Computed values

Task: estimate the DFT-HSE06 result for monoclinic indium vanadate (C2/m, No. 12).
Answer: calculated widest gap in the density of states around EF 4.535 eV and calculated HOMO-LUMO energy gap ΔEHL 4.535 eV

Q: What does DFT (LDA) give for a neutral Cd-on-Pb antisite defect (Cd_Pb) (site 6 of 6) in Cd2Pb6SeTe7 (Pm, No. 6) (32-atom cell)?
A: The calculated widest gap in the density of states around EF is 0.428 eV and the calculated HOMO-LUMO energy gap ΔEHL is 0.428 eV.

Q: What does DFT-HSE06 give for a neutral O monovacancy (V_O) (next to 1 Ge and 2 Sn) in GeHfO8Sn2 (P-4m2, No. 115) (24-atom cell)?
A: The calculated widest gap in the density of states around EF is 2.122 eV and the calculated HOMO-LUMO energy gap ΔEHL is 2.122 eV.

Q: What does DD-r2SCANH give for GeO8Sn3 (Cm, No. 8)?
A: The calculated widest gap in the density of states around EF is 5.385 eV and the calculated HOMO-LUMO energy gap ΔEHL is 5.385 eV.

Task: estimate the DFT-HSE06 result for Ca incorporated on the Ba sublattice (Ca_Ba) (8-fold site) in Ba6Ni5O15 (R32, No. 155) (1 in 6).
Answer: calculated widest gap in the density of states around EF 2.279 eV, calculated HOMO-LUMO energy gap ΔEHL 2.279 eV, total magnetization of the cell 2 μ_B and largest local magnetic moment (spin contribution) 1.696 μ_B

Task: estimate the DFT-HSE06 result for neutral Cu at an interstitial site (Cu_i) in GeSi13 (R3, No. 146) (28-atom cell).
Answer: calculated widest gap in the density of states around EF 0.894 eV and calculated HOMO-LUMO energy gap ΔEHL 0.000 eV

Task: estimate the rVV10 result for neutral F at an interstitial site (F_i) in Pt3S7SeSn (Cm, No. 8) (24-atom cell) (remark: doubtful: it relaxed to a cell whose proportions differ from the given one's by over 8%).
Answer: calculated widest gap in the density of states around EF 0.364 eV and calculated HOMO-LUMO energy gap ΔEHL 0.000 eV

Task: estimate the DFT-PBEsol result for SnGeO4 (Pmmm).
Answer: calculated widest gap in the density of states around EF 0.733 eV and calculated HOMO-LUMO energy gap ΔEHL 0.733 eV

Task: estimate the DFT-r2SCAN result for Ag2Ga2SSe3 (C2, No. 5).
Answer: calculated widest gap in the density of states around EF 1.071 eV and calculated HOMO-LUMO energy gap ΔEHL 1.071 eV

Task: estimate the DFT-HSE06 result for CdSSeZn (P3m1, No. 156).
Answer: calculated widest gap in the density of states around EF 1.748 eV and calculated HOMO-LUMO energy gap ΔEHL 1.748 eV
Experiment gives Cd0.5Zn0.5S0.5Se0.5 (wurtzite, P63mc) a band gap of 2.43 eV (film, 300 K, optical transmission).

Task: estimate the HISS result for Si4Sn (Cm, No. 8).
Answer: calculated widest gap in the density of states around EF 0.755 eV and calculated HOMO-LUMO energy gap ΔEHL 0.755 eV

Task: estimate the DD-PBE0 result for Mn incorporated on the Zn sublattice (Mn_Zn) (site 2 of 3) in Cd3Se2Te4Zn3 (P3m1, No. 156) (1 in 9).
Answer: calculated widest gap in the density of states around EF 1.009 eV, calculated HOMO-LUMO energy gap ΔEHL 1.009 eV, total magnetization of the cell 5 μ_B and largest local magnetic moment (spin contribution) 4.495 μ_B

Q: What does GW (G0W0@r2SCAN) give for a neutral O monovacancy (V_O) (next to 3 Sc and 3 Zn) in O5Sc2Zn2 (P-3m1, No. 164) (36-atom cell)?
A: The calculated widest gap in the density of states around EF is 3.143 eV and the calculated HOMO-LUMO energy gap ΔEHL is 3.143 eV.

Task: estimate the DFT-HSE06 result for Zn incorporated on the Cu sublattice (Zn_Cu) in BiCs4Cu2Sb (Amm2, No. 38) (25% Zn) (remark: doubtful: a hybrid seldom loses a moment, so this one has probably kept a false state from its start).
Answer: calculated widest gap in the density of states around EF 0.915 eV, calculated HOMO-LUMO energy gap ΔEHL 0.000 eV, total magnetization of the cell 0.000 μ_B and largest local magnetic moment (spin contribution) 0.000 μ_B

Q: What does M08-HX give for FePtSb6 (C2/m)?
A: The calculated widest gap in the density of states around EF is 2.484 eV and the calculated HOMO-LUMO energy gap ΔEHL is 2.484 eV.

Q: What does HSE12 give for MgCd2SeTe2 (Cm)?
A: The calculated widest gap in the density of states around EF is 2.140 eV and the calculated HOMO-LUMO energy gap ΔEHL is 2.140 eV.

Task: estimate the SOGGA11 result for Te incorporated on the Sn sublattice (Te_Sn) in ilmenite-type zinc metastannate (R-3, No. 148) (1 in 8).
Answer: calculated widest gap in the density of states around EF 1.245 eV and calculated HOMO-LUMO energy gap ΔEHL 1.245 eV
In experiments on undoped ZnSnO3 (R-3), the optical gap is 3.7 eV (at an unstated temperature, by optical absorption).

Q: What does DFT-PBEsol give for osmium disilicide (Cmce, No. 64)?
A: The calculated widest gap in the density of states around EF is 0.787 eV and the calculated HOMO-LUMO energy gap ΔEHL is 0.787 eV.
In experiments on OsSi2 (Cmce), the band gap is 1.4 eV (thermal activation of high-temperature resistivity).

Q: What does r2SCANh give for Se incorporated on the O sublattice (Se_O) (next to 1 Ge and 1 Hf) in Ge2HfO9Sr3 (P-3m1, No. 164) (1 in 27)?
A: The calculated widest gap in the density of states around EF is 3.529 eV and the calculated HOMO-LUMO energy gap ΔEHL is 3.529 eV.

Task: estimate the DFT-HSE06 result for Zn substituting for Cr in NaCaCrH6 (F-43m) (1 in 4).
Answer: calculated widest gap in the density of states around EF 1.891 eV, calculated HOMO-LUMO energy gap ΔEHL 0.000 eV, total magnetization of the cell 10 μ_B and largest local magnetic moment (spin contribution) 2.276 μ_B

Task: estimate the DFT (LDA) result for CdAl2SnO6 (R3).
Answer: calculated widest gap in the density of states around EF 2.223 eV and calculated HOMO-LUMO energy gap ΔEHL 2.223 eV

Q: What does DFT-r2SCAN give for a neutral S monovacancy (V_S) (next to 1 Cd, 2 Hg and 1 Zn) in Cd2HgS4Zn (P1, No. 1) (32-atom cell)?
A: The calculated widest gap in the density of states around EF is 1.778 eV and the calculated HOMO-LUMO energy gap ΔEHL is 1.778 eV.

Q: What does DFT-HSE06 give for S substituting for N (next to 2 Al and 2 Ga) in YGa2AlN4 (Pmm2) (12.5% S)?
A: The calculated widest gap in the density of states around EF is 1.999 eV and the calculated HOMO-LUMO energy gap ΔEHL is 0.000 eV.

Q: What does DFT-HSE06 give for Al6N11Sc6Si (Cm, No. 8)?
A: The calculated widest gap in the density of states around EF is 0.269 eV and the calculated HOMO-LUMO energy gap ΔEHL is 0.000 eV.